{"formula": "ordered Na0.25Li0.75H2N", "sg": "C2, #5", "case": "P = 4.5 GPa", "xc": "HSE06", "calculated minimum direct band gap [eV]": 4.926}
{"formula": "W2GaLiO8", "sg": "P2/c, #13", "case": "strained +4.5% in shear between [001] and [010]", "xc": "PBEsol0", "calculated minimum direct band gap [eV]": 5.454}
{"formula": "InGaYN3", "sg": "Cm, #8", "xc": "HSE06@PBE", "calculated minimum direct band gap [eV]": 2.860}
{"formula": "KF (potassium fluoride)", "sg": "Fm-3m, #225", "case": "+1% [001] uniaxial strain", "xc": "GW (G₀W₀@LDA)", "calculated minimum direct band gap [eV]": 10.16, "lab value": "unstrained KF (Fm-3m): band gap = 11.0 eV"}
{"formula": "BaSrTi2O6", "sg": "P4/mmm", "case": "-0.5% uniaxial strain along [001]", "xc": "PBEsol", "calculated minimum direct band gap [eV]": 1.976, "lab value": "BaSrTi2O6 (alloy, Pm-3m): smallest direct gap = 3.96 eV (film, optical transmittance)"}
{"formula": "ordered Mg0.25Zn0.75O", "sg": "P3m1, #156", "case": "-2% biaxial strain parallel to (0001)", "xc": "PW91", "calculated minimum direct band gap [eV]": 1.234, "lab value": "Mg0.25Zn0.75O (alloy, wurtzite, P63mc): band gap = 3.8 eV (film, 300 K, optical absorption)"}
{"formula": "CaBaZr2O6", "sg": "P4mm", "xc": "LDA", "calculated minimum direct band gap [eV]": 3.232}
{"formula": "wurtzite GaAs", "sg": "P63mc", "xc": "HSE06@PBE", "calculated minimum direct band gap [eV]": 1.213, "lab value": "GaAs (F-43m): band gap = 1.4 eV (300 K)"}
{"formula": "Hf2Rb2O5", "sg": "P4/mmm, #123", "xc": "HSE06@PBE", "calculated minimum direct band gap [eV]": 3.546}
{"formula": "AlSc4N5", "sg": "R-3m", "xc": "HSE06", "calculated minimum direct band gap [eV]": 2.462}
{"formula": "CsHClF", "sg": "Ima2, #46", "case": "(010) in-plane biaxial strain of -1.5%, no out-of-plane cell relaxation", "xc": "HSE06@PBE", "calculated minimum direct band gap [eV]": 6.721}
{"formula": "GeSe2 (germanium diselenide)", "case": "isolated sheet", "xc": "HSE06", "calculated minimum direct band gap [eV]": 1.136}
{"formula": "GaInO3", "sg": "R32, #155", "xc": "vdW-DF-cx", "calculated minimum direct band gap [eV]": 1.503, "lab value": "GaInO3 (β-Ga2O3 type, C2/m): band gap = 3.3 eV (approximate)"}
{"formula": "monoclinic sodium hydroxide", "case": "+0.75% biaxial strain parallel to (010)", "xc": "HSE06@PBE", "calculated minimum direct band gap [eV]": 4.790}
{"formula": "ordered RbGe0.5Sn0.5I0.5Br2.5", "sg": "Pmmm, #47", "xc": "LAK", "remark": "doubtful: the gap is so narrow that the bands may be crossed or inverted", "calculated minimum direct band gap [eV]": 0.054}
{"formula": "PbP", "case": "isolated sheet", "xc": "PBEsol+D3", "calculated minimum direct band gap [eV]": 0.671}